Benchmark for RbBS3 (P21/c)

### Volume
| source | value | notes |
|---|---|---|
| r2SCAN meta-GGA | 23.93 Å³/atom | calculated |
| r2SCAN+D3(BJ) | 22.96 Å³/atom | calculated |
| DFT (PBEsol) | 22.96 Å³/atom | calculated |
| MACE-MPA-0+D3(BJ) (machine-learned potential) | 22.69 Å³/atom | calculated |
| DFT-LDA | 21.64 Å³/atom | calculated |
| DFT (PBE) | 25.08 Å³/atom | calculated |
| r2SCAN+rVV10 | 22.91 Å³/atom | calculated |
| PET-MAD-S 1.6+D3(BJ) (machine-learned potential) | 22.67 Å³/atom | calculated |
| HSE06 hybrid DFT | 24.54 Å³/atom | calculated |
| experiment | 23.33 Å³/atom | diffraction |